First-principles data

HfZr2O6 (space group I4/mmm), at 3 GPa / HSE06@PBE / theoretical bandgap energy: 5.40 eV
SnZnAg$_6$ (space group Pmm2), under 5 GPa / PW91 / DOS within ~0.2 eV of E$_F$: 0.323 states/eV per atom
ordered Sn$_{0.5}$Ge$_{0.5}$Te (space group P2$_1$/m) / SCAN (remark: doubtful: it includes the strain energy of another functional's geometry) / ΔE$_f$: -0.10 eV per atom
AlInScN$_3$ (space group P3m1), (0001) plane strained biaxially by -0.5% / DFT-PBEsol / lattice parameter a: 3.106 Å / unit-cell parameter c: 7.629 Å / crystallographic density D$_x$: 5.959 g/cm³ / mean distance to the closest neighbouring atom: 2.165 Å / minimum distance from N to its nearest neighbors: 2.101 Å / maximum distance from N to its first-shell neighbors: 2.303 Å
2H-SiC (space group P63mc), -1.5% biaxial strain in the (10-10) plane / DFT-PBEsol / mean atomic volume: 10.1 Å^3/atom; vs expt.: unstrained SiC (P63mc): volume 10.34 Å³/atom (diffraction)
Ta2NbMoP4 (space group P3m1), +1.5% biaxial strain in the (0001) plane / DFT-r2SCAN / out-of-plane strain ε$_⊥$ for the (0001) orientation: -1.028 %
Cu2TlSe2 (space group I4/mmm), -2.4% biaxial strain in the (100) plane / r2SCAN+rVV10 / theoretical bandgap energy: 0.00 eV
Ga5SbAs4 (space group R3m) / DFT-PBE / mean atomic volume: 25.0 Å^3/atom
NiCoSi$_2$ (space group P2$_1$), uniaxially strained by +2% along [001] / r2SCAN+rVV10 / DOS within ~0.2 eV of E$_F$: 0.391 states/eV per atom
BSb (space group F$\bar{4}$3m) / CHGNet 0.3.0 (machine-learned potential) / mean atomic volume: 18.4 Å^3/atom
Tl$_9$Sb$_2$AsS$_9$ (space group P3m1), (11$\bar{2}$0) plane strained biaxially by +1% / RPBE / average electron effective mass: 0.63 m₀
HgSO$_4$ (space group F$\bar{4}$3m) / MACE-MPA-0+D3(BJ) (machine-learned potential) / ΔE$_f$: -1.05 eV per atom; vs expt.: HgSO4 (Pmn21): formation enthalpy -707.4 kJ/mol (powder, standard thermochemical table)
Ni$_3$Mn$_6$BaP$_5$ (space group P6$_3$/mmc) / DFT-PBE / ΔE$_f$: -0.54 eV per atom
wurtzite GaAs (space group P63mc) / rSCAN / theoretical bandgap energy: 0.95 eV; vs expt.: GaAs (phase not stated): band gap 1.42 eV (approximate, undoped)
double perovskite AgK$_2$SbCl$_6$, under 4 GPa / DFT-PBEsol / lattice parameter a: 10.13 Å / crystallographic density D$_x$: 3.327 g/cm³ / mean distance to the closest neighbouring atom: 2.727 Å / minimum distance from K to its nearest neighbors: 3.581 Å / maximum distance from K to its first-shell neighbors: 3.581 Å / ΔV/V$_0$: -9.331 %
CdFeCs$_2$C$_6$N$_6$ (space group Fm$\bar{3}$m) / DFT (LDA) / mean atomic volume: 18.3 Å^3/atom
Cs2CdSeSO6 (space group R3m, No. 160), at 3 GPa / LAK / mean atomic volume: 17.5 Å^3/atom
Sn$_8$CuAu (space group C222), uniaxially strained by -1% along [010] / DFT-PBE (remark: doubtful: the k-mesh, or the interpolation on it, may be too coarse) / mean atomic volume: 25.4 Å^3/atom
BiAgSeTe (space group R3m), (11$\bar{2}$0) plane strained biaxially by +2.4% / revPBE+D3(BJ) / hole effective mass m$_h$* harmonically averaged over directions: 0.278 m₀ / elastic strain energy: 1.816 meV per atom / mean biaxial stress (tension positive): 0.405 GPa
NiPtCo (space group P3m1), uniaxially strained by -0.75% along [11$\bar{2}$0] / DFT-PBEsol / DOS within ~0.2 eV of E$_F$: 1.151 states/eV per atom / Fermi velocity averaged over the Fermi surface: 3.335 10⁵ m/s / spin polarization ratio near the Fermi energy: -69.91 % / largest atomic spin magnetic moment: 1.797 Bohr magnetons / elastic strain energy: 0.762 meV per atom / uniaxial tensile stress (negative in compression): -2.701 GPa
Sn4Se3Te (space group R-3m) / DFT-PBE (remark: doubtful: it includes the strain energy of another functional's geometry) / ΔE$_f$: -0.38 eV per atom
Ge$_2$Ga$_2$Te$_5$ (space group P$\bar{3}$m1) / DFT-PBEsol / ΔE$_f$: -0.14 eV per atom
Zn$_3$Cd$_3$S$_5$Se (space group Cm), (001) plane strained biaxially by +0.5% / optB88-vdW / average electron effective mass: 0.14 m₀
RuAg (space group P4/mmm) / SevenNet-0 (machine-learned potential) / mean atomic volume: 15.6 Å^3/atom